{"compound": "ordered Ta0.25Nb0.75B", "space_group": "Pm-3m", "system": "uniaxial strain ε = -0.8% along [110]", "method": "PET-MAD-S 1.6 (machine-learned potential)", "atomic volume [Å³/atom]": 12}
{"compound": "InAlPd2Ta2", "space_group": "P-4m2", "method": "r²SCAN", "atomic volume [Å³/atom]": 19}
{"compound": "CaSrBa2Te4", "space_group": "P2/m", "method": "TPSSh", "atomic volume [Å³/atom]": 39}
{"compound": "Rh2V3", "space_group": "C2/c", "method": "r²SCAN", "atomic volume [Å³/atom]": 13}
{"compound": "C8H8I4", "space_group": "P21/c", "method": "rVV10", "atomic volume [Å³/atom]": 15}
{"compound": "CdBaNaSb", "space_group": "P-43m", "method": "GGA-PBEsol", "atomic volume [Å³/atom]": 32}
{"compound": "C14H8S6", "space_group": "P21/c", "method": "rVV10", "remark": "doubtful: the cell isn't fully relaxed", "atomic volume [Å³/atom]": 13, "measured": "volume 13.42 Å³/atom (298 K, diffraction)"}
{"compound": "BiY2N2", "space_group": "I4/mmm", "method": "rMS-RPBEl", "atomic volume [Å³/atom]": 23}